Relaxed structures from a DFT study of interstitial Co in BAs (F-43m)

They can include metastable forms, forms that only their symmetry keeps from distorting, and reference structures, such as a clean host or a free molecule. Many lattices were held, and may come from another functional.

A supercell with the defect (32 As, 32 B and 1 Co atoms, charge +1, net moment 2 μB), relaxed in r2SCAN:
65
Lattice="0 9.573 0 -9.573 0 0 0 0 9.573" pbc="T T T"
B -7.149 2.424 0.03
B -2.411 2.411 0.017
B -4.783 4.791 0
B -0.017 4.805 0.017
B -7.162 7.162 0.017
B -2.397 7.176 0
B -0.031 9.543 0.03
B -4.769 9.556 0.017
As -3.59 1.197 1.208
As -5.969 3.604 1.211
As -1.202 3.595 1.202
As -8.376 5.983 1.208
As -3.59 5.983 1.198
As -5.978 8.371 1.202
As -1.211 8.362 1.211
As -8.376 1.197 1.28
B -2.397 0 2.397
B -4.783 2.393 2.397
B -0.017 2.411 2.411
B -7.18 4.791 2.397
B -2.396 4.789 2.396
B -4.784 7.177 2.396
B 0 7.176 2.397
B -7.162 9.556 2.411
As -5.972 1.197 3.59
As -1.208 1.197 3.59
As -8.376 3.601 3.59
As -3.59 3.592 3.59
As -5.981 5.983 3.59
As -1.198 5.983 3.59
As -8.376 8.365 3.59
As -3.59 8.375 3.59
B -4.783 0 4.783
B -7.162 2.411 4.769
B -2.397 2.393 4.782
B -4.784 4.789 4.784
B 0 4.791 4.783
B -7.18 7.176 4.782
B -2.396 7.177 4.784
B -0.017 9.556 4.769
As -8.376 1.197 5.9
As -3.59 1.197 5.972
As -5.978 3.595 5.978
As -1.211 3.604 5.969
As -8.376 5.983 5.972
As -3.59 5.983 5.981
As -5.969 8.362 5.969
As -1.202 8.371 5.978
B -0.03 2.424 7.149
B -7.149 9.543 7.149
B -4.769 2.411 7.162
B -7.162 4.805 7.162
B -2.397 4.791 7.18
B -4.783 7.176 7.18
B -0.017 7.162 7.162
B -2.411 9.556 7.162
Co -8.376 1.197 8.377
As -5.9 1.197 8.376
As -1.28 1.197 8.376
As -3.59 3.601 8.376
As -8.376 3.673 8.376
As -5.972 5.983 8.376
As -1.208 5.983 8.376
As -8.376 8.294 8.376
As -3.59 8.365 8.376

A supercell with the defect (108 As, 108 B and 1 Co atoms, charge +1, net moment 2 μB), relaxed in r2SCAN:
217
Lattice="0 14.3596 0 -14.3596 0 0 0 0 14.3596" pbc="T T T"
B -4.789 0 0
B -11.935 2.425 0.031
B -7.177 2.394 0
B -2.416 2.413 0.02
B -4.791 4.792 0.002
B -0.02 4.809 0.02
B -11.966 7.182 0
B -7.178 7.182 0
B -2.398 7.185 0.002
B -9.567 9.568 0.002
B -4.788 9.571 0
B 0 9.571 0
B -11.947 11.944 0.02
B -7.175 11.961 0.002
B -9.551 14.34 0.02
B -0.032 14.328 0.032
As -8.367 1.197 1.205
As -3.6 1.196 1.206
As -10.753 3.607 1.213
As -5.984 3.592 1.199
As -1.204 3.597 1.204
As -13.163 5.993 1.205
As -8.372 5.987 1.199
As -3.593 5.986 1.199
As -10.768 8.375 1.199
As -5.983 8.376 1.198
As -1.199 8.377 1.199
As -13.164 10.759 1.206
As -8.373 10.766 1.199
As -3.595 10.765 1.199
As -1.214 13.145 1.214
As -10.763 13.155 1.204
As -5.983 13.161 1.199
As -13.163 1.196 1.284
B -2.401 0.002 2.401
B -9.566 2.392 2.4
B -4.792 2.396 2.399
B -0.02 2.413 2.416
B -11.968 4.794 2.4
B -7.179 4.788 2.394
B -2.399 4.792 2.399
B -9.571 7.181 2.394
B -4.788 7.181 2.395
B -0.002 7.185 2.398
B -11.964 9.568 2.399
B -7.178 9.572 2.395
B -2.395 9.572 2.395
B -14.357 11.959 2.401
B -9.567 11.961 2.399
B -4.787 11.965 2.395
B -11.947 14.34 2.416
B -7.175 14.357 2.398
As -10.761 1.196 3.6
As -5.984 1.196 3.595
As -1.206 1.196 3.6
As -13.163 3.598 3.6
As -8.373 3.592 3.594
As -3.593 3.591 3.593
As -10.768 5.987 3.594
As -5.983 5.984 3.591
As -1.199 5.986 3.593
As -13.163 8.376 3.595
As -8.375 8.376 3.591
As -3.592 8.376 3.592
As -10.768 10.766 3.593
As -5.984 10.768 3.592
As -1.199 10.765 3.594
As -13.164 13.154 3.6
As -8.373 13.161 3.593
As -3.595 13.16 3.594
B -4.788 0 4.788
B 0 0 4.789
B -11.966 2.394 4.788
B -7.178 2.394 4.788
B -2.399 2.396 4.792
B -9.571 4.788 4.787
B -4.788 4.789 4.788
B -0.002 4.792 4.791
B -11.965 7.182 4.788
B -7.179 7.181 4.787
B -2.395 7.181 4.788
B -9.571 9.572 4.788
B -4.787 9.573 4.787
B 0 9.571 4.788
B -11.964 11.961 4.792
B -7.178 11.965 4.788
B -2.395 11.965 4.787
B -9.567 14.358 4.791
As -13.163 1.196 5.983
As -8.372 1.197 5.983
As -3.595 1.196 5.984
As -10.768 3.592 5.982
As -5.983 3.591 5.983
As -1.199 3.592 5.984
As -13.163 5.987 5.983
As -8.375 5.984 5.983
As -3.591 5.984 5.983
As -10.768 8.376 5.983
As -5.983 8.376 5.983
As -1.199 8.376 5.983
As -13.163 10.765 5.984
As -8.375 10.768 5.983
As -3.592 10.768 5.983
As -10.768 13.161 5.984
As -5.983 13.161 5.983
As -1.199 13.161 5.983
B -11.966 0 7.177
B -7.178 0 7.178
B -9.567 2.396 7.174
B -4.788 2.394 7.178
B 0 2.394 7.177
B -11.964 4.792 7.174
B -7.178 4.789 7.178
B -2.394 4.788 7.179
B -9.571 7.182 7.178
B -4.787 7.181 7.179
B 0 7.182 7.178
B -11.965 9.572 7.178
B -7.179 9.573 7.179
B -2.395 9.572 7.178
B -9.571 11.965 7.179
B -4.788 11.965 7.178
B -0.002 11.961 7.175
B -2.398 14.357 7.175
As -10.761 1.197 8.366
As -5.983 1.197 8.372
As -1.205 1.197 8.367
As -13.163 3.599 8.366
As -8.373 3.592 8.373
As -3.594 3.592 8.373
As -10.768 5.987 8.373
As -5.983 5.984 8.375
As -1.199 5.987 8.372
As -13.163 8.376 8.372
As -8.375 8.377 8.375
As -3.591 8.376 8.375
As -10.768 10.766 8.373
As -5.983 10.768 8.375
As -1.199 10.766 8.373
As -13.163 13.154 8.367
As -8.372 13.161 8.372
As -3.593 13.161 8.373
B -11.946 2.414 9.55
B -9.566 0.003 9.566
B -7.174 2.396 9.567
B -2.4 2.392 9.566
B -14.357 4.794 9.566
B -9.567 4.793 9.567
B -4.787 4.788 9.571
B -11.964 7.185 9.567
B -7.178 7.182 9.571
B -2.394 7.181 9.571
B -9.571 9.573 9.571
B -4.788 9.572 9.571
B -0.002 9.568 9.567
B -11.968 11.96 9.566
B -7.179 11.965 9.571
B -2.399 11.961 9.567
B -0.02 14.34 9.551
B -4.791 14.358 9.567
As -13.163 1.197 10.683
As -8.366 1.197 10.761
As -3.6 1.196 10.761
As -10.762 3.598 10.762
As -5.982 3.592 10.768
As -1.213 3.607 10.753
As -13.163 5.993 10.761
As -8.373 5.987 10.768
As -3.594 5.987 10.768
As -10.768 8.378 10.768
As -5.983 8.376 10.768
As -1.199 8.375 10.768
As -13.163 10.76 10.761
As -8.373 10.766 10.768
As -3.593 10.766 10.768
As -10.753 13.146 10.753
As -5.984 13.161 10.768
As -1.204 13.155 10.763
B -9.55 2.414 11.946
B -0.031 2.425 11.935
B -11.946 4.81 11.946
B -0.02 11.944 11.946
B -11.935 14.329 11.935
B -2.416 14.34 11.946
B -7.177 0 11.966
B -4.788 2.394 11.966
B -7.174 4.792 11.964
B -2.4 4.794 11.968
B -9.567 7.185 11.964
B -4.788 7.182 11.965
B 0 7.182 11.966
B -11.966 9.571 11.966
B -7.178 9.572 11.965
B -2.399 9.568 11.964
B -9.566 11.96 11.968
B -4.792 11.961 11.964
Co -13.165 1.194 13.165
As -10.683 1.197 13.162
As -5.983 1.196 13.163
As -1.284 1.196 13.163
As -8.366 3.599 13.163
As -3.6 3.598 13.163
As -13.163 3.676 13.162
As -10.761 5.993 13.163
As -5.983 5.987 13.163
As -1.205 5.993 13.163
As -13.163 8.376 13.163
As -8.372 8.376 13.163
As -3.595 8.376 13.163
As -10.761 10.76 13.163
As -5.984 10.765 13.163
As -1.206 10.759 13.163
As -13.163 13.076 13.163
As -8.367 13.154 13.163
As -3.6 13.154 13.163
B -9.566 4.794 14.357
B -2.401 11.959 14.357

A supercell with the defect (32 As, 32 B and 1 Co atoms, charge +1, net moment 2 μB), relaxed in HSE06 with r2SCAN's correction to the forces for the k-mesh:
65
Lattice="0 9.5368 0 -9.5368 0 0 0 0 9.5368" pbc="T T T"
B -7.118 2.419 0.031
B -2.402 2.403 0.016
B -0.016 4.789 0.016
B -7.134 7.135 0.016
B -4.748 9.521 0.016
B -0.035 9.502 0.034
As -3.577 1.191 1.205
As -5.945 3.592 1.21
As -1.197 3.58 1.197
As -8.346 5.96 1.205
As -3.578 5.959 1.195
As -5.957 8.34 1.197
As -1.211 8.326 1.211
As -8.347 1.19 1.279
B -2.388 0.001 2.388
B -4.763 2.385 2.388
B -0.016 2.403 2.402
B -7.152 4.774 2.388
B -2.385 4.772 2.385
B -9.536 7.149 2.388
B -4.765 7.151 2.385
B -7.134 9.521 2.402
As -5.95 1.191 3.577
As -1.205 1.191 3.577
As -8.346 3.587 3.577
As -3.577 3.577 3.577
As -5.96 5.96 3.577
As -1.195 5.959 3.577
As -8.346 8.332 3.577
As -3.578 8.342 3.577
B -7.134 2.403 4.748
B -0.016 9.521 4.748
B -4.763 0.001 4.763
B -2.388 2.385 4.763
B -9.536 4.774 4.763
B -4.765 4.772 4.765
B -7.152 7.149 4.763
B -2.385 7.151 4.765
As -8.345 1.191 5.874
As -3.577 1.191 5.95
As -1.21 3.592 5.945
As -8.346 5.96 5.95
As -5.945 8.327 5.945
As -5.957 3.58 5.957
As -3.577 5.96 5.96
As -1.197 8.339 5.956
B -4.748 2.403 7.134
B -0.031 2.419 7.117
B -7.134 4.789 7.134
B -0.016 7.135 7.134
B -7.118 9.505 7.117
B -2.402 9.521 7.134
B -2.388 4.774 7.152
B -4.763 7.149 7.152
Co -8.343 1.194 8.343
As -5.874 1.192 8.345
As -1.279 1.19 8.347
As -3.577 3.587 8.346
As -8.345 3.662 8.345
As -5.95 5.96 8.346
As -1.205 5.96 8.346
As -8.347 8.258 8.347
As -3.577 8.332 8.346
B -4.763 4.774 9.536
B -2.388 7.149 9.535

A supercell with the defect (32 As, 32 B and 1 Co atoms, charge +1, net moment 2 μB), relaxed in PBEsol with r2SCAN's correction to the forces for the k-mesh:
65
Lattice="0 9.5552 0 -9.5552 0 0 0 0 9.5552" pbc="T T T"
B -7.138 2.418 0.028
B -2.403 2.407 0.017
B -4.774 4.782 0
B -0.016 4.794 0.016
B -7.148 7.152 0.017
B -2.393 7.163 -0.001
B -4.762 9.539 0.016
B -0.027 9.529 0.026
As -3.584 1.195 1.205
As -5.961 3.595 1.208
As -1.201 3.588 1.201
As -8.361 5.971 1.205
As -3.584 5.971 1.198
As -1.207 8.348 1.207
As -5.967 8.354 1.201
As -8.362 1.193 1.271
B -2.393 0 2.392
B -4.773 2.391 2.392
B -0.017 2.407 2.403
B -7.165 4.782 2.392
B -2.391 4.782 2.391
B -4.774 7.165 2.391
B 0 7.163 2.392
B -7.148 9.539 2.403
As -5.962 1.193 3.584
As -1.205 1.195 3.584
As -8.362 3.593 3.584
As -3.584 3.585 3.584
As -5.971 5.971 3.584
As -1.198 5.971 3.584
As -8.361 8.35 3.584
As -3.584 8.357 3.584
B -4.774 0 4.773
B -7.149 2.407 4.761
B -2.392 2.391 4.773
B -4.773 4.782 4.773
B 0 4.782 4.773
B -7.165 7.163 4.773
B -2.391 7.165 4.774
B -0.016 9.539 4.761
As -8.361 1.195 5.897
As -3.584 1.193 5.962
As -5.966 3.589 5.966
As -1.209 3.595 5.961
As -8.362 5.971 5.962
As -3.584 5.971 5.971
As -5.961 8.347 5.961
As -1.201 8.354 5.967
B -4.761 2.407 7.148
B -0.028 2.418 7.137
B -7.149 4.795 7.148
B -0.017 7.152 7.148
B -7.138 9.527 7.137
B -2.403 9.539 7.148
B -2.392 4.782 7.165
B -4.773 7.163 7.165
Co -8.359 1.196 8.359
As -5.897 1.195 8.361
As -1.271 1.193 8.362
As -3.584 3.593 8.362
As -8.361 3.658 8.361
As -5.962 5.971 8.362
As -1.205 5.971 8.361
As -8.362 8.284 8.362
As -3.584 8.35 8.361
